Computed values

rigid-ion Morse (force field) gives orthorhombic GeO4Si [Imm2, no. 44] a V/N of 8.9 Å³ per atom.
PBE gives wurtzite AlN [P63mc, no. 186] (+1.2% uniaxial deformation along [0001]) a ⟨ε_∞⟩ of 4.541, a n_∞ (orientational average) of 2.131 and a birefringence (n_e − n_o) of 0.056. As measured, unstrained AlN (P63mc) has an electronic permittivity of 4.6. As measured, unstrained AlN (wurtzite, P63mc) has a refractive index of 2.15 (300 K, infrared).
PBE+D3(BJ) predicts that hexagonal MoReSe4 [P-6m2, no. 187] has a unit-cell parameter a of 3.262 Å, a c of 12.64 Å, a mass density of 8.528 g/cm³, an average nearest-neighbor distance ⟨d_NN⟩ of 2.527 Å, a smallest first-neighbour distance of selenium of 2.527 Å and a largest Se–ligand distance in the first coordination shell of 2.527 Å.
HSE06 predicts that trigonal Se4Sn3Te2 [P-3m1, no. 164] has a calculated energy gap of 0.00 eV.
PBE gives BaZrPb2Se7 [Imma] (at 4.5 GPa) a calculated energy gap of 0.00 eV.
PBE+D3(BJ) gives monoclinic Mo3ReS5Se3 [Pm, no. 6] ((001)-plane biaxial strain: -0.75%) a V/N of 17.6 Å³ per atom.
rev-vdW-DF2 predicts that trigonal Ga2Ge2Te5 [P-3m1, no. 164] ((0001)-plane biaxial strain: -0.8%) has a strain perpendicular to the (0001) plane of 0.903 %.
optB88-vdW predicts that rhombohedral GeSi [R-3m, no. 166] (same cell size and shape as SiSn) has a bulk modulus of 15 GPa.
LDA gives Zn3Ga2O6 [R3m] (+1.5% shear strain between [11-20] and [1-100]) a calculated energy gap of 0.74 eV.
PET-OMat-S (machine-learned potential) gives orthorhombic GeHf2NbO8 [Pmm2, no. 25] (remark: without LO-TO splitting) a maximum zone-center phonon frequency (no LO-TO splitting) of 688 cm-1.
PBE predicts that In2AlN3 [I-4m2] has a Debye temperature Θ_D from the average sound velocity of 467.6 K.
LDA gives ScN [P-6m2] an E − E_rocksalt of 537.0 meV/atom.
PBEsol predicts that hexagonal CMnMoN [P-6m2, no. 187] (+3.38% shear deformation between [0001] and [1-100]) has a DOS within ~0.2 eV of E_F of 0.732 states/eV per atom, a spin polarization P close to the Fermi level of 32.75 %, a largest local magnetic moment (spin contribution) of 1.780 μ_B, a strain energy of 6.201 meV/atom and a shear stress τ of 6.402 GPa.
PET-OMAD-S+D3(BJ) (machine-learned potential) predicts that SrCaO2 [P-6m2] (-1% uniaxial strain along [1-100]) has a V/N of 14.5 Å³ per atom.
r2SCAN+rVV10 predicts that WSn3STe7 [Pm] has a heat of formation of -0.12 eV/atom.
PBE predicts that rock-salt HfN [Fm-3m, no. 225] (remark: doubtful) has a Hill-averaged shear modulus G_H of 154.9 GPa, a modulus of elasticity (Hill average) of 389.0 GPa, a C11 of 576.1 GPa, a Poisson's ratio (Voigt–Reuss–Hill average) of 0.255, a longitudinal sound velocity v_l (polycrystalline) of 5.888 km s⁻¹ and an isotropic aggregate V_S of 3.376 km s⁻¹. In the lab, it shows a shear modulus of 202 GPa (cubic), a Young's modulus of 420 GPa (ceramic, 298 K, stoichiometric, porosity unknown), a C11 of 679 GPa (295 K, neutron scattering) and a Poisson's ratio of 0.28 (sound velocity).